According to DFT (r2SCAN), Al13Hf2Mg2Sc3 (P4mm, tetragonal) has a V/N of 17 Å³/atom. According to DFT (r2SCAN), Zn2MgCa2 (P4/mbm, tetragonal) has a mass density of 3.08 g cm⁻³, an energy relative to competing phases of 32 meV atom⁻¹, an atomization energy per atom of 1.97 eV atom⁻¹ and a total DOS at the Fermi energy of 0.75 per eV per atom. At the VASP (PBE+U) level, Ge–Si in GaN shows a level position in the gap, E_t − E_VBM of 1.204 eV, a DLTS peak temperature T_m of 776 K, an emission energy of 1.78 eV and an electron capture coefficient (radiative) of 1.39 10⁻¹³ cm³/s. According to DFT (r2SCAN), Rh6SiAsP (I4mm, tetragonal) has a mass density of 9.52 g cm⁻³, an atomization energy per atom of 5.55 eV atom⁻¹ and a total DOS at the Fermi energy of 0.416 per eV per atom. At the DFT (r2SCAN) level, RuB2 (Pmmn) shows a mass density of 7.58 g cm⁻³, an energy relative to competing phases of -14 meV atom⁻¹, an atomization energy per atom of 6.54 eV atom⁻¹ and a total DOS at the Fermi energy of 0.18 per eV per atom. When it is measured, the density is 7.567 g/cm³ (X-ray). At the VASP (PBEsol with hybrid band edges) level, ZnTe with 20% CdTe, doped with 10^17 cm⁻³ Li, grown at 750 °C with anion share 1 (remark: in holes, at the solubility limit) shows a doping limit in cm⁻³ (log10) of 18.15. According to DFT (PBEsol), LuNaO2 (P-3m1, trigonal) has a theoretical direct band gap of 3.39 eV. At the the study of a defect (r²SCAN+rVV10, against HSE06's band edges, with one trapped carrier's self-interaction removed) level, phosphorus at the sulfur position (P_S) in Er2TeS2 (Immm, orthorhombic) shows a defect formation energy for a midgap Fermi level, minimized over the allowed atomic chemical potentials of 1.23 eV. At the VASP (PBE, initial state) level, the Cl–Si–Si–H surface dimer under −1% strain shows a Si 2p XPS shift of the left-hand atom of 0.68 eV and a 2p core-level shift (CLS) of the right-hand silicon atom of -0.06 eV. At the DFT (r2SCAN) level, Sn3IrLa (P4/nmm, tetragonal) shows a V/N of 26 Å³/atom. At the HSE06, with the vacuum from r²SCAN+rVV10 level, a (20-1)-oriented surface of Ta2ThO4N2 (C2/m, monoclinic) shows a HSE06 ionization potential of 7.00 eV and a HSE06 electron affinity of the most stable surface of 3.39 eV. At the an independent-particle absorption spectrum (r²SCAN, shifted to HSE06's gap) level, CdSO4 (Cmcm, orthorhombic) (gap: HSE06, wavelength: 589, thickness: 500) shows a theoretical absorption onset relative to the band gap of 1.32 eV, a spread of the absorption onset energy E_onset between polarisations of 0.35 eV, an abs. coeff. (589 nm) of 0.00 per μm, a photovoltaic efficiency limit for an absorber thickness of 500 nm of 0.0 %, an optical constant n at 589 nm of 1.72 and a birefringence Δn at 589 nm of 0.017. At the DFT (r2SCAN) level, AlB (P-3m1, trigonal) shows a mass density of 2.97 g cm⁻³, an energy relative to competing phases of 38 meV atom⁻¹, an atomization energy per atom of 4.90 eV atom⁻¹ and a total DOS at the Fermi energy of 0.18 per eV per atom. According to DFT (PBE), a surface of H3C–Si–Si–CH3 dimers strained by −0.5% has a destabilization energy from strain and crowding of 0.25 eV per dimer and an ionization potential (IP) of 3.69 eV. At the r²SCAN+rVV10 level, a (11-20)-oriented surface of Ba3AsN (P63/mmc, hexagonal) shows a surface energy σ of 0.7 J/m². According to r²SCAN+rVV10, a (211)-oriented surface of Pd3SrO4 (Pm-3n, cubic) (a different cut) has a surface energy σ of 1.9 J/m². At the r²SCAN+rVV10 level, CsS2 (P1) shows a heat of formation of -0.8 eV atom⁻¹. According to r²SCAN ΔSCF with a full core hole, the H2N-Si(CH2)-Si-H dimer structure (ε = +1.5%) has a N 1s BE shift of 0.07 eV, a Si 2p XPS shift of the left-hand atom of 0.76 eV and a 2p core-level shift (CLS) of the right-hand silicon atom of 0.34 eV. At the r²SCAN+rVV10 level, Zn3In2Se6 (R3) shows a theoretical bandgap of 1.4 eV. At the r²SCAN+rVV10 level, Ga4CdAg2Se8 (P2, monoclinic) shows a V/N of 25 Å³/atom. At the DFT (r2SCAN) level, Zn6S5 (I-4m2, tetragonal) shows a mass density of 3.99 g cm⁻³, an energy relative to competing phases of 95 meV atom⁻¹ and an atomization energy per atom of 2.94 eV atom⁻¹. According to r²SCAN+rVV10, CuY2KS4 (Cmcm, orthorhombic) has a mass density of 3.79 g cm⁻³, an energy relative to competing phases of -23 meV atom⁻¹ and an atomization energy per atom of 5.20 eV atom⁻¹. According to HSE (25% exact exchange in Si, 33% in Ge) defect energies with mass action, Ga-doped Si (10^20 cm⁻³) grown at 1200 °C (remark: in holes, at the solubility limit) has a doping limit in cm⁻³ (log10) of 20.06. According to DFT (r2SCAN), Ni16Dy6Ge7 (Fm-3m, cubic) has a heat of formation of -0.6 eV atom⁻¹. At the DFT (PBEsol) level, CaSr2TeO6 (R-3, rhombohedral) shows a hydrogenic donor binding energy of 36.34 meV, an effective donor Bohr radius a_D of 11.5 Å and a static dielectric constant for point-charge screening of 17.4. At the DFT (r2SCAN) level, α-PbO2-type GeO2 shows a heat of formation of -1.8 eV atom⁻¹. In the lab, GeO2 (quartz type, P3121) shows a formation enthalpy of -131.7 kcal/mol. According to DFT (PBE), the (210) surface of CsCl-type LaZn (Pm-3m) has a surface energy σ of 0.9 J/m². At the DFT (r2SCAN) level, La3Ge2N6 (I4/mmm) shows a V/N of 14 Å³/atom. According to our DFT code (r²SCAN), BAs, doped with 10^19 cm⁻³ Be, grown at 900 °C with anion share 0.7 has a log10 of the hole concentration in cm⁻³ of 19.00, an acceptor binding energy of 0.0464 eV and a thermodynamic supersaturation of -0.247 eV. At the DFT (r2SCAN) level, WO5P (P4/n, tetragonal) shows a V/N of 11 Å³/atom. Measurements on WO5P (Pna21) find a volume of 13.67 Å³/atom (diffraction). At the DFT (PBEsol) level, a 20 µm thick 3C-BN layer doped at 2.5 × 10¹⁵ cm⁻³ shows a formation enthalpy from the binaries of 0.0 meV atom⁻¹. At the r²SCAN+rVV10 level, AgYSe2 (Pnma, orthorhombic) shows a V/N of 25 Å³/atom.